First-principles data

When cubic Ba$_{2}$CdSeO$_{6}$ in No. 225 is calculated with DFT (r2SCAN), the V/N is 13.7 Å^3/atom.
When trigonal H$_{2}$As$_{2}$ZrO$_{6}$ in No. 164 (lattice fixed to that of H$_{2}$P$_{2}$ZrO$_{6}$) is calculated with HSE06+D3, the calculated smallest direct gap is 6.512 eV.
We ran DFT (PBEsol) on tetragonal ZrGaSe in No. 129 and found that its formation enthalpy is -1.02 eV per atom.
When tetragonal HfAsN in No. 129 is calculated with DFT (PBEsol), the formation enthalpy is -1.15 eV per atom.
We ran DFT (r2SCAN) on Ta2W3CN4 in P3m1 and found that its formation enthalpy is -0.67 eV per atom.
When cubic Fe$_{2}$Rh in No. 227 is calculated with DFT (PBEsol), the N(E) within ~0.2 eV of E$_{F}$ is 1.421 states/eV per atom, the spin polarization around the Fermi energy is 55.88 % and the maximum site-projected spin moment is 1.916 Bohr magnetons.
We ran BLYP on hexagonal rubidium chloride in No. 194 and found that its calculated smallest direct gap is 4.382 eV. When RbCl (Fm-3m) is measured, the band gap is 8.29 eV.
When trigonal RbNaHgF$_{6}$ in No. 149 is calculated with SevenNet-0 (machine-learned potential), the V/N is 20.9 Å^3/atom.
We ran DFT (r2SCAN) on monoclinic Ba$_{2}$LaNbO$_{6}$ in No. 12 (+2% uniaxial deformation along [010]) and found that its lattice parameter a is 10.50 angstrom, its unit-cell edge length b is 6.214 angstrom, its c is 6.120 angstrom, its crystallographic density D$_{x}$ is 6.127 g/cm^3, its mean NN distance is 2.179 angstrom and its minimum first-shell coordination distance d$_{min}$ of Nb is 2.000 angstrom.
We ran DFT (PBEsol) on tetragonal indium phosphate in No. 141 (remark: doubtful: two programs disagree under PBEsol) and found that its direction-averaged hole mass m$_{h}$ (harmonic mean) is 3.431 m_0.
When monoclinic CdSn$_{2}$I$_{4}$Br$_{2}$ in No. 12 is calculated with rVV10, the electron effective mass m* is 0.37 m_0.
When monoclinic ruthenium aluminide in No. 10 is calculated with WC, the N(E) within ~0.4 eV of E$_{F}$ is 0.775 states/eV per atom.
We ran vdW-DF2 on La4Ga2Si5Ge in C2 and found that its calculated band gap is 0.00 eV.
When monoclinic Pt$_{2}$CoNi in No. 12 is calculated with hybrid DFT (HSE06), the formation enthalpy is -0.40 eV per atom.
When tetragonal dizirconium silicide in No. 140 is calculated with DFT (LDA), the V/N is 18.4 Å^3/atom. In experiments on it, the volume is 19.39 Å³/atom (diffraction).
When Sc2N in P63mc (+3.6% biaxial strain in the (11-20) plane, other dimensions held) is calculated with DFT (r2SCAN), the N(E) within ~0.2 eV of E$_{F}$ is 0.788 states/eV per atom, the energy relative to the unstrained structure is 30.47 meV per atom and the average in-plane stress (tensile positive) is 7.691 GPa.
When tetragonal RbMgH$_{2}$F in No. 123 (+0.75% uniaxial deformation along [110]) is calculated with DFT (PBEsol), the static relative permittivity is 8.5.
When rhombohedral ScAlN$_{2}$ in No. 166 (under an applied pressure of 8 GPa) is calculated with PBEsol on HSE06 bands + spin-orbit coupling, the electron mobility (directional average, 300 K) is 616.2 cm2/V·s, the μ$_{n}$ (⊥ c, T = 300 K) is 599.8 cm2/V·s, the c-axis electron mobility at 300 K is 649.0 cm2/V·s, the μ$_{p}$ at 300 K (isotropic average) is 401.8 cm2/V·s, the hole mobility in the ab plane at 300 K is 230.5 cm2/V·s and the hole mobility μ$_{h}$ along [001] at 300 K is 744.4 cm2/V·s.
When hexagonal Rb$_{2}$NaP in No. 194 (under biaxial strain of -0.75% in the (0001) plane) is calculated with DFT (LDA), the V/N is 30.6 Å^3/atom.
We ran G0W0+BSE on Mg6SO3Se2 in P1 (at 6 GPa) and found that its RI at 589 nm (incl. excitons) is 2.139.
We ran PBEsol+SOC on GeSiC in P3m1 and found that its calculated band gap is 0.00 eV.
We ran DFT (PBEsol) on PdPbF6 in R-3 (remark: without LO-TO splitting) and found that its maximum zone-center phonon frequency (no LO-TO splitting) is 546 cm⁻¹.
When rhombohedral Hg$_{3}$CdSe$_{2}$Te$_{2}$ in No. 160 is calculated with DFT (PBEsol), the V/N is 31.5 Å^3/atom.
We ran HSE12 on trigonal Rb$_{3}$BrI$_{2}$ in No. 164 (lattice fixed to that of K$_{3}$BrI$_{2}$) and found that its calculated band gap is 5.38 eV.
We ran PET-OMat-S (machine-learned potential) on orthorhombic MoRhCu in No. 44 and found that its formation enthalpy is -0.05 eV per atom.
We ran r2SCAN+rVV10 on orthorhombic Ti$_{2}$Co$_{2}$Al in No. 71 and found that its N(E) within ~0.2 eV of E$_{F}$ is 0.588 states/eV per atom.
When Ti3Ni2Ga in P4/mmm is calculated with DFT (r2SCAN), the V/N is 14.1 Å^3/atom.
We ran PET-OMAD-S (machine-learned potential) on AlGaN2 in Cm and found that its isotropic aggregate V$_{P}$ is 8.356 km s⁻¹, its shear sound speed (polycrystalline) is 4.733 km s⁻¹ and its θ$_{D}$^el is 706.2 K.
When orthorhombic WInO$_{4}$ in No. 65 (under biaxial strain of +3% in the (001) plane) is calculated with hybrid DFT (HSE06), the calculated band gap is 0.00 eV.
When B2CO in I-42d is calculated with DFT (r2SCAN), the lowest ω$_{opt}$(Γ) (< 0 if imaginary) is 338.8 cm⁻¹, the average electronic part of the relative permittivity is 4.836, the long-wavelength refractive index n$_{∞}$ averaged over polarisation directions is 2.199 and the birefringence n$_{∥}$ − n$_{⊥}$ relative to the optic axis is 0.009.
We ran DFT (PBEsol) on monoclinic W$_{3}$SiGe$_{5}$ in No. 5 (shear strain of +3.6% between the [001] and [010] directions) and found that its energy relative to the unstrained structure is 6.171 meV per atom and its τ is 3.757 GPa.
When orthorhombic NbVIr$_{2}$O$_{8}$ in No. 71 is calculated with TM (remark: doubtful: it includes the strain energy of another functional's geometry), the formation enthalpy is -1.69 eV per atom.